DFT results

crystal & symmetry & system & functional & calculated E_gap [eV] & observed \\
\hline
Nb3CrN4 & Imm2 & -1% biaxial strain in the (010) plane & RPBE & 0.00 & - \\
tetragonal WO3 & P4/ncc & +1.2% biaxial strain in the (001) plane & WC & 0.70 & unstrained WO3 (phase not stated): band gap 2.8 eV (orthorhombic) \\
FeSi-type osmium monosilicide & - & - & DFT (PBE) & 0.50 & band gap 0.34 eV (cubic FeSi type, 300 K) \\
TiTaO4 & P-4m2 & at 4 GPa & LAK & 0.00 & - \\
MgCdGa4O8 & F-43m & - & r²SCAN+rVV10 & 2.88 & - \\
WMoS4 & P-6m2 & -1% biaxial strain in the (0001) plane & TPSS & 0.83 & unstrained WMoS4 (alloy, P63/mmc): band gap 1.4 eV (photoluminescence at ambient conditions) \\
3R-MoSSe & R3m & -2% biaxial strain in the (0001) plane & optB88-vdW & 0.92 & MoSSe (P3m1): band gap 1.96 eV (film, 1 layer, 13 K, scanning tunnelling spectroscopy) \\
Na2BiSbO6 & R3 & - & HSE06@PBE & 2.90 & - \\
Ga3AlO6 & Cm & +2% uniaxial strain along [010] & GLLB-SC & 5.05 & Al0.5Ga1.5O3 (alloy, monoclinic beta, C2/m): band gap 5.15 eV (film, XPS energy loss onset) \\
Cd2ZnTe3 & I-4m2 & - & DFT (PBE) & 0.85 & - \\
orthorhombic GeS & Pnma & -2% uniaxial strain along [010] & GW (G0W0@PBE) & 1.37 & unstrained GeS (orthorhombic, Pnma): band gap 1.8 eV \\
magnesium metasilicate ilmenite & - & +3% biaxial strain in the (0001) plane, other dimensions held & HSE06@PBE & 7.17 & unstrained MgSiO3 (enstatite, Pbca): band gap 8.8 eV (300 K, normal-incidence specular reflectance) \\
KFeTe2 & C2/c & -1.5% biaxial strain in the (010) plane & DFT (PBE) & 0.25 & - \\
Al2B2SbP3 & Fmm2 & - & DFT (PBEsol) & 0.00 & - \\
BaSr2Ru3O9 & P4/mmm & - & SCAN & 0.00 & - \\
Sn3SiO8 & Cmmm & at 5 GPa & hybrid DFT (HSE06) & 3.12 & - \\
gallium(III) sulfide (Ga2S3) & R-3c & - & hybrid DFT (HSE06) & 1.31 & Ga2S3 (Cc): band gap 3.2 eV \\
GaBN2 & P3m1 & - & hybrid DFT (HSE06) & 4.75 & - \\
PbPSe3 & - & nanosheet, on the lattice of PbPTe3 & DFT (LDA) & 0.91 & - \\
Ag2In3 & C2/m & at 0.5 GPa & DFT (PBEsol) & 0.00 & - \\
GaAlBN3 & P3m1 & at 12 GPa & DFT (r2SCAN) & 3.37 & - \\
Ag3Sb & P63/mmc & - & hybrid DFT (HSE06) & 0.00 & Ag3Sb (phase not stated): band gap 0 eV (metallic, no gap) \\
TlNaPb2I6 & P4/mmm & - & DFT (PBE) & 1.19 & - \\
NbW2MoSe8 & Imm2 & +1.5% biaxial strain in the (010) plane & optB88-vdW & 0.00 & - \\